Calculated properties

Compound, Space group, System, Theory, Remark, Result, observed
AgLa₅, "P4/mmm, no. 123", +1% (110) biaxial strain, DFT-HSE06, -, calculated E_g 0.00 eV, -
Al₄Co₄Si₃Ge, "I4mm, no. 107", -, DFT-PBEsol, -, mean atomic volume 13.2 Å³/atom, -
ZnAgPdPt, "Pmmm, no. 47", -, HSEsol, -, calculated E_g 0.00 eV, -
Al₅Ta₃, "Fmm2, no. 42", -, DFT-r2SCAN, -, electron-phonon mass enhancement parameter λ 0.684; electron mean free path at room temperature 2.823 nm, -
TiV3Mo2C3, P3m1, -, DFT-PBEsol, -, E_form -0.46 eV per atom, -
Nb₂HfC₂N, "P3m1, no. 156", -, DFT-r2SCAN, -, "density of electronic states g(E) within roughly 0.2 eV on either side of the Fermi level 0.298 states/eV per atom; Drude ħω_p (rms average over x, y and z) 5.778 eV; ω_p (basal plane) 6.364 eV; intraband plasma frequency ω_p (E ∥ c) 4.379 eV; orientation-averaged ρλ product 10.73 10⁻¹⁶ Ω m²; product of resistivity and electron mean free path in the ab plane 9.050 10⁻¹⁶ Ω m²", -
Al₂CaSe₄, "Cccm, no. 66", -, MACE-MPA-0 (machine-learned potential), without LO-TO splitting, highest-frequency Γ mode without LO–TO splitting 404 1/cm, -
InAl2NAs2, Cm, on the lattice of InAl2NSb2, HISS, -, calculated E_g 0.00 eV, -
defect chalcopyrite manganese thiogallate, -, -, SevenNet-0 (machine-learned potential), without LO-TO splitting, highest-frequency Γ mode without LO–TO splitting 315 1/cm, -
Fe₂Pt, "Fm3̄m, no. 225", -, DFT (LDA), -, mean atomic volume 15.3 Å³/atom, -
CuZn2AlS4, I-42m, -, DFT-PBEsol, -, elastic modulus C33 114.7 GPa; elastic modulus C44 49.13 GPa; Poisson's ratio (Voigt–Reuss–Hill average) 0.316; longitudinal wave speed c_L in a polycrystal 5.815 km/s; transverse elastic wave velocity in the polycrystal 3.016 km/s; Debye characteristic temperature from elastic data 379.1 K, -
SiBiS₃, "P3̄1m, no. 162", -, r2SCAN+D3(BJ), -, m_h* (harmonic average over directions) 0.737 m_e, -
CuVTi₂, "P4₂/mmc, no. 131", same cell size and shape as Ti₂VAu, DFT-r2SCAN, -, frequency of the lowest Γ-point optical mode (negative values denote imaginary frequencies) 124.5 1/cm, -
Co₂NbTa₃, "Fmm2, no. 42", -, PET-OMat-S (machine-learned potential), -, mean atomic volume 15.6 Å³/atom, -
In₅As₄Sb, "I4̄, no. 82", sheared by +2.4% between the [001] and [110] axes, DFT-PBEsol, without LO-TO splitting, highest-frequency Γ mode without LO–TO splitting 218 1/cm, -
WTa₂Zr, "P4/mmm, no. 123", -, DFT-PBEsol, -, bulk modulus 175 GPa, -
SrSiTeO₆, "P6̄c2, no. 188", same cell size and shape as BaSiTeO₆, r2SCAN+D3(BJ)-ATM, -, static ε_r 10.1, -
AuPtSr₄, "P4/mmm, no. 123", -, DFT-r2SCAN, -, electron-phonon resistivity at 300 K 43.4 micro-ohm cm, -
Sc2SiSe, P4/mmm, -, DFT-PBEsol, -, mean atomic volume 19.6 Å³/atom, -
Pt₂CsFr₃H₄, "Amm2, no. 38", +3% (100) biaxial strain, HISS, -, calculated E_g 2.21 eV, -
InSb, Cmcm, +3.6% biaxial strain in the (010) plane, DFT-PBEsol, without LO-TO splitting, highest-frequency Γ mode without LO–TO splitting 152 1/cm, "unstrained InSb (zinc blende, F-43m): highest zone-centre phonon = 180 cm⁻¹ (Raman spectroscopy)"
Cs3RbSr2Ca2As4, Fmm2, -, DFT-PBEsol, -, CBM effective mass 0.22 m_e, -
Y4HfZrN6, C2/m, -3.6% biaxial strain in the (001) plane, TM, -, density of electronic states g(E) within roughly 0.4 eV on either side of the Fermi level 0.186 states/eV per atom, -
Sn₄Cr, "Im3̄m, no. 229", same cell size and shape as CrAl₄, GAM, -, density of electronic states g(E) within roughly 0.2 eV on either side of the Fermi level 0.449 states/eV per atom; DOS spin polarization near E_F 23.47 %; max. atomic spin moment m_s 1.587 μB, -
MgPb₄S₅, "R3̄m, no. 166", under an applied pressure of 1 GPa, DFT-r2SCAN, -, frequency of the lowest Γ-point optical mode (negative values denote imaginary frequencies) 33.72 1/cm, -
PdRuZr₄, "P4/mmm, no. 123", -, WC, -, mean atomic volume 19.0 Å³/atom, -
sodium hydrogen sulfide, "I4/m, no. 87", +1.2% (001) biaxial strain, GW (G0W0 from r2SCAN), -, calculated minimum direct band gap 5.067 eV, -
RhLiNa₂H₆, "P3̄m1, no. 164", -, DFT-PBEsol, -, calculated minimum direct band gap 2.990 eV, -
AlZn₂YMg, "I4̄m2, no. 119", -, DFT-PBEsol, -, frequency of the lowest Γ-point optical mode (negative values denote imaginary frequencies) 108.5 1/cm, -
YCaSe₂, "P4/mmm, no. 123", -, DFT-PBEsol, -, "elastic modulus C13 17.26 GPa; elastic modulus C33 172.1 GPa; elastic modulus C44 28.86 GPa; Drude ħω_p (rms average over x, y and z) 4.741 eV; ω_p (basal plane) 4.812 eV; intraband plasma frequency ω_p (E ∥ c) 4.597 eV", -
Cs3RbS2, P-4m2, at 1.5 GPa, DFT-HSE06, -, calculated E_g 2.91 eV, -
Hf2SSe3, Pm, -, DFT-r2SCAN, doubtful: it includes the strain energy of another functional's geometry, E_form -1.62 eV per atom, -